Computed values

formula; space group; case; method; remark; bulk modulus [GPa]; experiment
Ti₆Ga₂S; Fm-3m, cubic; -; r2SCAN; -; 122; -
InN; P4₂/mnm, tetragonal; -; GFN1-xTB (tight binding); -; 67; InN (P63mc): bulk modulus = 125.5 GPa (powder, x-ray diffraction in a diamond-anvil cell)
Ag₆Cu; R-3, rhombohedral; -; EAM (force field); -; 113; -
SrCuBi; P4/nmm; -; PBEsol; -; 44; -
Sr2LuFeO6; Fm-3m; -; MACE-MPA-0 (machine-learned potential); not the ground state; 121; -
Ga₂AlN₂P; Imm2, orthorhombic; -; LDA; -; 156; -
LaIn2O4; Cmcm; -; r2SCAN; -; 137; -
LaCo₂GeSb; P4/nmm, tetragonal; -; PET-OMat-S (machine-learned potential); -; 105; -
V2Ir; I4/mmm; -; PET-OMat-S (machine-learned potential); -; 228; -
FeRh₂In; Pm-3m, cubic; -; PBEsol; -; 196; -
1T-TaSe₂; P-3m1, trigonal; -; rev-vdW-DF2; -; 43; TaSe2 (phase not stated): bulk modulus = 44 GPa
LaPd₆Sb; P4/mmm, tetragonal; -; PBEsol; -; 150; -
Ca₄AsS₂Cl; I4/mmm, tetragonal; -; WC; -; 51; -
MgMnRh2; R-3m; -; PET-OMat-S (machine-learned potential); -; 140; -
WO2; Fm-3m; -; r2SCAN; -; 326; -
LaYNi₄Si₄; Cmmm, orthorhombic; -; PBEsol; -; 140; -
Mg₂Zn₄Se₅S; P1, triclinic; -; PET-OMat-S (machine-learned potential); -; 53; -
GaAl₃SbAs₃; P3m1, trigonal; -; PBEsol; -; 65; -
NiAgAl₂; Fm-3m, cubic; -; HSE06; -; 136; -
ScIr₂Cd; Fm-3m, cubic; -; optB86b-vdW; -; 179; -
Cd2GeSe4; Aem2; -; PET-OMAD-S (machine-learned potential); -; 36; -
Sr₂MgSe₃; P-3m1, trigonal; -; PBEsol; -; 51; -
CoPt₃; P4/nmm, tetragonal; -; PET-OMat-S (machine-learned potential); -; 221; -
Na₂MnF₆; C2/m, monoclinic; at the lattice parameters of Ag₂MnF₆; PBEsol; -; 27; -
μ-Ta₆Ni₇; -; -; PBEsol; -; 238; -
IrCoZn6; Pmm2; -; MACE-MPA-0 (machine-learned potential); -; 121; -
C3Si3N8; P-6; -; PET-OMAD-S (machine-learned potential); -; 256; -
Se; Pm-3m, cubic; -; WC; -; 82; Se (P3121): bulk modulus = 8.3 GPa (298 K)
YAlB₂O₆; R-3, rhombohedral; -; PBEsol; -; 177; -
Ti₂Ag₃; Cmcm, orthorhombic; -; EAM (force field); -; 112; -
InGa4P5; Cm; -; GFN1-xTB (tight binding); -; 71; -
FeCoPt₆; I4/mmm, tetragonal; -; SevenNet-0 (machine-learned potential); -; 154; -